First-principles data

| Formula | Symmetry | Method | Result | experimental value |
|---|---|---|---|---|
| monoclinic Ta<sub>2</sub>VC<sub>2</sub> | C2/m, #12 | DFT (r2SCAN) | bulk modulus B<sub>0</sub> 258 GPa | - |
| orthorhombic BaCaAg<sub>10</sub> | Pmmm, #47 | DFT (r2SCAN) | volume 21.7 Å³ per atom | - |
| orthorhombic Rh<sub>6</sub>Ga<sub>5</sub>Si | Immm, #71 | DFT (r2SCAN) | Drude plasma energy ħΩ_p 5.47 eV; square root of the mean-square Fermi velocity 7.00 ×10⁵ m/s; bulk resistivity × electron mean free path 12.3 ×10⁻¹⁶ Ω m²; minimum unscreened plasma frequency 4.65 eV; maximum Drude plasma frequency 6.82 eV; resistivity × MFP along the best axis 7.56 ×10⁻¹⁶ Ω m² | - |
| monoclinic Pb<sub>2</sub>CuNpO<sub>6</sub> | C2/m, #12 | DFT (r2SCAN) | volume 14.2 Å³ per atom | - |
| orthorhombic AgZn<sub>3</sub> | Pmm2, #25 | DFT (r2SCAN) | average partial charge on silver by Bader partitioning -0.32 e; average partial charge on zinc by Bader partitioning 0.11 e | - |
| tetragonal PdPtCu | I4mm, #107 | DFT (r2SCAN) | Pd 4d orbital occupancy per atom 9.3; occupied Pd 4d band center relative to the Fermi level -2.59 eV; Pt 5d orbital occupancy per atom 9.1; occupied Pt 5d band center relative to the Fermi level -2.99 eV; Cu 3d orbital occupancy per atom 9.7; occupied Cu 3d band center relative to the Fermi level -2.22 eV | - |
| monoclinic C<sub>8</sub>H<sub>5</sub>NiS<sub>5</sub> | P2<sub>1</sub>, #4 | r2SCAN+rVV10 | volume 13.7 Å³ per atom | volume = 14.36 Å³/atom (293 K, diffraction) |
| Au2CuGa | Amm2 | DFT (r2SCAN) | formation energy from the elements -0.09 eV/atom | - |
| τ-Ni<sub>23</sub>B<sub>6</sub> | - | DFT (r2SCAN) | volume 9.5 Å³ per atom | volume = 10.74 Å³/atom (diffraction) |
| orthorhombic potassium tetrafluoroborate | - | DFT (r2SCAN) | elastic stiffness constant C<sub>11</sub> 37.5 GPa; elastic stiffness constant C<sub>12</sub> 22.7 GPa; elastic stiffness constant C<sub>13</sub> 12.5 GPa; elastic stiffness constant C<sub>22</sub> 34.9 GPa; elastic stiffness constant C<sub>23</sub> 11.6 GPa; elastic stiffness constant C<sub>33</sub> 47.6 GPa | - |
| hexagonal Sc<sub>4</sub>GaC<sub>2</sub>S | P-6m2, #187 | DFT (r2SCAN) | abs. cross section per particle volume (small sphere in water, 400–700 nm) 18 μm²/μm³; abs. cross section per particle volume (small sphere in water, 700–1350 nm) 5.5 μm²/μm³ | - |
| tetragonal SrCa<sub>4</sub>Te<sub>5</sub> | I4/mmm, #139 | r2SCAN with spin–orbit coupling | SOC-induced valence-band spin splitting 0.00 meV; valence-band spin-splitting strength α<sub>v</sub> 0.00 eV Å; conduction-band spin splitting Δ<sub>c</sub> 0.00 meV; conduction band spin splitting parameter α<sub>c</sub> 0.00 eV Å | - |
| monoclinic C<sub>14</sub>H<sub>14</sub>O<sub>2</sub>S<sub>2</sub> | C2/c, #15 | r2SCAN+rVV10 | C 2p orbital occupancy per atom 2.8; occupied C 2p band centre relative to the VBM -5.43 eV; H 1s orbital occupancy per atom 0.7; occupied H 1s band centre relative to the VBM -5.85 eV; O 2p orbital occupancy per atom 4.2; occupied O 2p band centre relative to the VBM -6.11 eV | - |
| monoclinic Y<sub>6</sub>As<sub>5</sub> | C2/m, #12 | r2SCAN+rVV10 | shortest Y–As bond length 2.83 Å | - |
| monoclinic Nb<sub>5</sub>V<sub>2</sub>Mo<sub>4</sub> | C2/m, #12 | DFT (r2SCAN) | shear modulus 49.4 GPa; Young's modulus 137 GPa; lateral contraction ratio ν 0.39; ρ 8.85 g/cm^3; bulk modulus (K) 206 GPa; universal anisotropic index 2.9 | - |
| ZrFe2B2 | I4/mmm | DFT (r2SCAN) | electric field gradient (EFG) V<sub>zz</sub> at boron nuclei -0.23 ×10²¹ V/m²; quadrupole asymmetry parameter for boron 0.00; B NQCC (absolute value) 0.225 MHz; highest zero-field quadrupole resonance frequency of the B nuclei 0.112 MHz | - |